CsAgTe (P63/mmc) / r2SCAN+rVV10 / calculated VBM–CBM gap 1.0 eV
Ra2YTaO6 (Fm-3m, no. 225) / r2SCANh / V/N 15 Å³ per atom
PbGeO3 (R-3) / r2SCAN+rVV10 / V/N 15 Å³ per atom [measured: PbGeO3 (P2/c): volume 15.95 Å³/atom (diffraction)]
Lu2CoSi3 (P6/mmm, no. 191) / r²SCAN / formation energy from the elements -0.7 eV atom⁻¹
Cs2SnI6 (Fm-3m, no. 225) / r²SCAN / net spin moment 0.0 μB/atom
CsY(CN2)2 (R-3m) / HSE / calculated VBM–CBM gap 4.0 eV
BaNi3O4 (C2/c, no. 15) / r2SCAN+U / largest site-resolved magnetic moment 1.62 Bohr magnetons / μ_0M_s 0.23 T / lowest energy among non-FM spin configurations, referenced to FM -42 meV per magnetic atom
C5H5NBrCl (P21/m) / r2SCAN+D4 / V/N 13 Å³ per atom [measured: volume 12.97 Å³/atom (295 K, diffraction)]